First-principles data

PBE predicts that NaMnP (space group No. 129) has a volume of 18.0 Å³/atom.

r²SCAN+rVV10 gives β-SbBr3 a volume of 33.2 Å³/atom. In experiments on it, the volume is 34.31 Å³/atom (diffraction).

r²SCAN+U gives K2NiXeO6 (space group No. 225) a volume of 12.3 Å³/atom.

r²SCAN+U gives Pb2FeVO6 (space group Amm2) a volume of 12.7 Å³/atom.

HSE06 gives Hf4Ta2O13 (space group No. 1) a volume of 10.5 Å³/atom.

r²SCAN+U predicts that LuMnMo2ReO12 (space group No. 146) has a volume of 20.9 Å³/atom.

PBE predicts that NaPd3 (space group No. 221) has a volume of 16.2 Å³/atom.

r2SCAN gives Cs2Rb2Al3F13 (space group No. 123) a volume of 15.3 Å³/atom.